We ran PBEsol on a (001) film of Mo (about 8 Å thick, with Fe for the outermost Mo) and found that its calculated E_g is 0.0 eV.
We ran TM on the (11-20) surface of MgO (P63mc) (6.5 Å film) and found that its ionization energy is 5.6 eV. When MgO (Fm-3m) is measured, the ionisation energy is 6.7 eV (MIES).
We ran AM05 on a F-for-O substitution (site 2 of 6) in lanthanum titanium niobium oxide LaTiNbO₆ (#5) (1 in every 24 substituted) (remark: doubtful: it includes the strain energy of another functional's geometry) and found that its substitution energy is 0.3 eV.
When TaSn₂S₃Te₃ (#8) is calculated with MVS, the density of states within about 0.4 eV of the Fermi energy is 0.328 states/eV per atom.
When TlCdAsBr6 (P312) is calculated with SevenNet-l3i5 (machine-learned potential), the G_H is 5.18 GPa, the E_Hill is 13.64 GPa, the second-order elastic constant C11 is 26.77 GPa, the second-order elastic constant C12 is 13.60 GPa, the second-order elastic constant C13 is 8.08 GPa and the second-order elastic constant C33 is 11.71 GPa.
When a Lu-for-Hf substitution in hafnium titanium telluride HfTiTe₄ (#10) (1 in every 4 substituted) is calculated with HSE06+D3(BJ), the density of states within about 0.4 eV of the Fermi energy is 0.181 states/eV per atom.
We ran r2SCAN on a Pd-for-Pt substitution (next to 6 Al and 3 Zr) in Zr-Pt-Al compound ZrPtAl (#190) (1 in every 12 substituted) and found that its density of states within about 0.4 eV of the Fermi energy is 0.416 states/eV per atom.
When the Y-Au-Ga compound YAuGa₆ (#123) is calculated with r2SCAN, the lattice parameter a is 4.471 Å and the cell parameter along the c axis is 7.645 Å.
We ran r2SCAN on a (100) surface slab of Mg-Ir-Zn compound Mg₂Ir₃Zn₆ (thickness t ≈ 9 Å (ordered-cell indices), In substitution at the outermost Mg sites) and found that its density of states within about 0.2 eV of the Fermi energy is 0.457 states/eV per atom.
We ran PBEsol on KClF₂(11-20) surface (#166) (d_slab = 8.6 Å) and found that its ionization energy is 6.4 eV.
When TiTaNi2Si2 (Amm2) is calculated with HSEsol, the density of states within about 0.4 eV of the Fermi energy is 0.431 states/eV per atom.
When a neutral interstitial O atom in Mg-Y-Ag compound Mg₂YAg (#63) (32 atoms per supercell) is calculated with HSE06, the density of states within about 0.4 eV of the Fermi energy is 0.477 states/eV per atom.
When an Al-for-Fe substitution (next to 8 Fe) in D03 Fe₃Ge (1 in every 24 substituted) is calculated with r2SCAN, the density of states within about 0.4 eV of the Fermi energy is 0.792 states/eV per atom, the spin polarisation near the Fermi level is -53.62 %, the total magnetization of the cell is 55.14 μ_B and the largest single-site spin moment (m_max) is 2.763 μ_B.
We ran r2SCAN-L on a neutral interstitial H atom in calcium bismuth oxide CaBi₂O₆ (#136) (36-atom host supercell, chemical potentials taken from the elemental phases) (remark: doubtful: it includes the strain energy of another functional's geometry) and found that its formation energy E_f is -1.5 eV.
When a neutral Ba vacancy in barium platinum palladium germanide Ba₂Pt₃PdGe₄ (#115) (30 atoms per supercell) is calculated with HSE06, the density of states within about 0.4 eV of the Fermi energy is 0.431 states/eV per atom.
We ran HSE12 on an As-for-S substitution (site 2 of 3) in a sheet of Sn₅S₆Se₄ (1 in every 12 substituted) (remark: doubtful) and found that its total magnetization of the cell is 0.000 μ_B and its largest single-site spin moment (m_max) is 0.000 μ_B.
We ran HSE06 on the (010) surface of tantalum tin oxide Ta₂SnO₆ (#12) (d_slab = 5.8 Å) and found that its mean nearest-neighbour distance is 1.903 Å, its height difference between the highest and lowest nuclei in the film is 4.637 Å and its shortest interatomic contact is 1.775 Å.
When Mg2HgZnS4 (P3m1) is calculated with HSE06, the calculated minimum direct energy gap is 2.134 eV.
We ran r2SCAN on a Ti-for-Nb substitution (next to 12 Nb, 1 Pd and 1 W) in Nb-W-Pd compound Nb₆WPd (#139) (1 in every 24 substituted) and found that its density of states within about 0.4 eV of the Fermi energy is 0.812 states/eV per atom.
When the (11-20) surface of Ir-Co-Ag compound IrCo₂Ag (#166) (d_slab = 6.6 Å) is calculated with PBEsol, the mean nearest-neighbour distance is 2.438 Å, the height difference between the highest and lowest nuclei in the film is 5.788 Å and the shortest interatomic contact is 2.263 Å.
We ran PBEsol on the neutral S self-interstitial in potassium silver cadmium sulfide KAgCdS₂ (#13) (30 atoms per supercell) and found that its calculated largest E_g near the Fermi energy is 1.961 eV and its calculated E_LUMO − E_HOMO is 1.961 eV. Experiment gives undoped KAgCdS2 (alloy, P-3m1) a band gap of 1.92 eV (diffuse reflectance).
We ran HISS on NaSO₄(001) surface (#2) (d_slab = 5.8 Å) and found that its ionization energy is 9.4 eV.
When the (010) surface of silver zinc indium selenide AgZnInSe₃ (#8) (d_slab = 6.2 Å) is calculated with HSE06, the mean nearest-neighbour distance is 2.484 Å, the height difference between the highest and lowest nuclei in the film is 4.787 Å and the shortest interatomic contact is 2.377 Å.
When the (11-20) surface of PdNi3 (R-3m) (6.4 Å film) is calculated with PBEsol, the total magnetic moment per atom is 0.6 μ_B/atom.